CaC4O4 (I41/amd): calculated and measured properties

Lattice constant a. Calculations give 6.936 Å with HSE06 and 6.899 Å with r²SCAN. Measurements give 6.878 Å (SrADC type, tetragonal, 300 K, X-ray diffraction).

Lattice constant c. Calculations give 10.24 Å with HSE06 and 10.21 Å with r²SCAN. Measurements give 10.201 Å (SrADC type, tetragonal, 300 K, X-ray diffraction).